Calculated properties

AlGaSc₂O₆ (space group Cm), +3.6% (100) biaxial strain; PET-OMat-S (machine-learned potential); volume per atom: 12 Å³ per atom
Hg₂SSe (space group R3m); PW91; volume per atom: 29 Å³ per atom
4H-ZnS, -0.75% (0001) biaxial strain; PET-OMat-S (machine-learned potential); E_strain: 1.074 meV/atom; average of the two in-plane principal stresses (tension taken as positive): -1.142 GPa
Hg₅S₃Te₂ (space group R3m); DFT-PBE (remark: without LO-TO splitting); highest phonon wavenumber at q = 0 (without LO–TO splitting): 249 1/cm
TaNb₄N₅ (space group C2/m); DFT-r2SCAN; average DOS within approximately ±0.2 eV of the Fermi level: 0.369 states/eV per atom
Ti3AlB (space group Pm-3m); MACE-MPA-0 (machine-learned potential); formation energy: -0.4 eV atom⁻¹
Pb2MoO5 (space group C2/m), +3% uniaxial strain along [100], other dimensions held; HSE06@PBE; calculated bandgap: 4.0 eV [measured: unstrained Pb2MoO5 (C2/m): band gap = 4.25 eV (single crystal, optical absorption edge)]
In₃PAsSb (space group Imm2); PET-OMAD-S+D3(BJ) (machine-learned potential); shear modulus (VRH average): 21.89 GPa; E_VRH: 58.16 GPa; Voigt-Reuss-Hill Poisson ratio ν_VRH: 0.329; empirically estimated Vickers hardness: 3.305 GPa; longitudinal wave velocity of the polycrystalline aggregate: 3.915 km s⁻¹; transverse sound velocity v_t of the polycrystalline aggregate: 1.978 km s⁻¹
GaIn2BP4 (space group Cm), at 4 GPa; DFT-PBE; volume per atom: 20 Å³ per atom
SnPbCl₄, two-dimensional structure; DFT-PBEsol; ionization potential: 6.8 eV
YSi₂ (space group P6/mmm), +2% (0001) biaxial strain; rSCAN; calculated bandgap: 0.0 eV [measured: unstrained YSi2 (phase not stated): band gap = 0 eV (metallic, no gap)]
KBiHf2O6 (space group Pmm2); RPBE; CBM effective mass: 1.30 m₀
Fe₃SeTe₂ (space group P4mm); PBE+D3(BJ); net spin moment: 1.0 μ_B/atom
KCo2Cd6In3 (space group P6/mmm); DFT-PBE; lattice parameter along the a axis: 8.799 Å; c-axis lattice parameter: 4.316 Å
NbTa₃TiC₅ (space group Imm2), uniaxial [001] strain of +0.75%; DFT-PBE; lattice parameter along the a axis: 3.147 Å; b: 4.440 Å; c-axis lattice parameter: 15.87 Å; density: 11.14 g/cm3; mean nearest-neighbor separation: 2.215 Å; shortest Ta nearest-neighbour distance: 2.215 Å
GeSi₃ (space group R3m); GFN1-xTB (tight binding); calculated bandgap: 0.3 eV